rVV10 run on ScFBrI (space group R3m) finished: average volume per atom = 23.6 Å³ per atom
PET-MAD-S 1.6 (machine-learned potential) run on Cu2O (space group Pn-3m) finished: average volume per atom = 12.7 Å³ per atom [experimental value: volume = 12.96 Å³/atom (diffraction)]
PET-MAD-S 1.6 (machine-learned potential) run on Mg2Pd3Sb (space group P-3m1), +2.4% biaxial strain in the (0001) plane finished: average volume per atom = 17.2 Å³ per atom
PBEsol run on Ga3InS6 (space group R3) finished: average volume per atom = 18.9 Å³ per atom